Simulation summary

AgAlSb4O12 (space group P2/m) by DFT-PBEsol → mean atomic volume 11.9 Å³ per atom
orthorhombic zirconium orthosilicate (space group Cmmm) by PET-MAD-S 1.6 (machine-learned potential) → lowest optical phonon frequency at Γ (imaginary shown as negative) 146.4 cm⁻¹
RbWN2F (space group P4/mmm) by DFT-r2SCAN → E_f -0.89 eV/atom
NiCu3As2 (space group P-4m2) by WC → density of electronic states g(E) within roughly 0.2 eV on either side of the Fermi level 0.408 states/eV per atom
tetragonal ordered W0.75Mo0.25O3 (space group P4), -1% biaxial strain parallel to (001) by DFT-PBEsol → relative change in the (001) interplanar spacing 0.311 %
monoclinic In3ScO6 (space group Cm) by DFT-PBEsol → mean atomic volume 13.1 Å³ per atom
orthorhombic lutetium orthotantalate (space group Cmmm) by DFT-r2SCAN → mass per unit volume 9.028 g/cc, mean distance to the closest neighbouring atom 2.019 angstrom, length of lattice vector a 6.858 angstrom, cell length b 7.042 angstrom, c lattice constant 3.198 angstrom, mean distance between the lutetium site and the 6 closest atoms 2.203 angstrom; vs measured: LuTaO4 (phase not stated): density = 9.75 g/cm³
Sn3PtS7Se (space group R3m), -0.5% uniaxial strain along [0001] by DFT-PBE → me* 0.55 m_0
BiSbI6, atomically thin sheet, uniaxial strain εxx = +1%, x ∥ shortest lattice vector by DFT-HSE06 → theoretical Eg 2.90 eV
triclinic Al3Ga3AsP5 (space group P1) by PET-OMat-S (machine-learned potential) (remark: without LO-TO splitting) → highest optical phonon frequency at Γ 427 cm⁻¹
trigonal ordered W0.5Mo0.5N (space group P-3m1) by WC → mean atomic volume 10.0 Å³ per atom
orthorhombic GePb3C4 (space group Pmm2) by PET-OMAD-S (machine-learned potential) (remark: doubtful: it includes the strain energy of another functional's geometry) → E_f 0.96 eV/atom
γ-germanium monotelluride, +2% biaxial strain parallel to (001) by rev-vdW-DF2 → mean atomic volume 27.9 Å³ per atom; vs measured: unstrained GeTe (Fm-3m): volume = 27.27 Å³/atom (diffraction)
orthorhombic BiAlMn2 (space group Pmn2_1) by DFT-PBE → net magnetization 1.43 μB per atom
monoclinic Al6NbCo (space group C2/m) by PET-OMat-S (machine-learned potential) (remark: without LO-TO splitting) → highest optical phonon frequency at Γ 370 cm⁻¹
rhombohedral VLa2CaO6 (space group R-3) by PBE+U → length of lattice vector a 5.893 angstrom, c lattice constant 13.67 angstrom
trigonal BiCuNF (space group P3m1) by DFT-r2SCAN → hole effective mass (harmonic mean over directions) 2.321 m_0
rhombohedral scandium orthoaluminate (space group R3), ordering with R3 symmetry, 50% of pairs unlike by SevenNet-0 (machine-learned potential) → E_f -3.25 eV/atom
hexagonal tantalum monocarbide (space group P6_3/mmc) by r2SCAN+D3(BJ)-ATM → B0 272 GPa; vs measured: TaC (Fm-3m): bulk modulus = 344 GPa (room-temperature experiment of Brown et al. 1966)
AuBe (space group Pm-3m) by PET-MAD-S 1.6 (machine-learned potential) → E_f -0.06 eV/atom
hexagonal In2MgGeO6 (space group P-6m2) by DFT (LDA) → mean atomic volume 11.5 Å³ per atom
mohite (dicopper tin trisulfide), -2.4% strain applied along the [010] axis by DFT (LDA) → length of lattice vector a 6.593 angstrom, cell length b 11.02 angstrom, c lattice constant 6.619 angstrom, mass per unit volume 5.040 g/cc, mean distance to the closest neighbouring atom 2.263 angstrom, minimum distance from Sn to its nearest neighbors 2.394 angstrom; vs measured: Cu2SnS3 (Cc): a = 6.66, b = 11.54, c = 6.66 Å (powder, XRD, on the paper's own axes); unstrained Cu2SnS3 (monoclinic, Cc): density = 4.708 g/cm³ (single crystal, X-ray density)
monoclinic MgNaBO3 (space group C2/c) by HSE06+D3(BJ)-ATM → theoretical Eg 5.66 eV
SiGe (space group P3m1), +2% biaxial strain in the (10-10) plane, other dimensions held by PET-MAD-S 1.6 (machine-learned potential) (remark: without LO-TO splitting) → highest optical phonon frequency at Γ 468 cm⁻¹; vs measured: Si0.5Ge0.5 (diamond-type random alloy, Fd-3m): highest zone-centre phonon = 490 cm⁻¹ (film, 300 K, Raman scattering)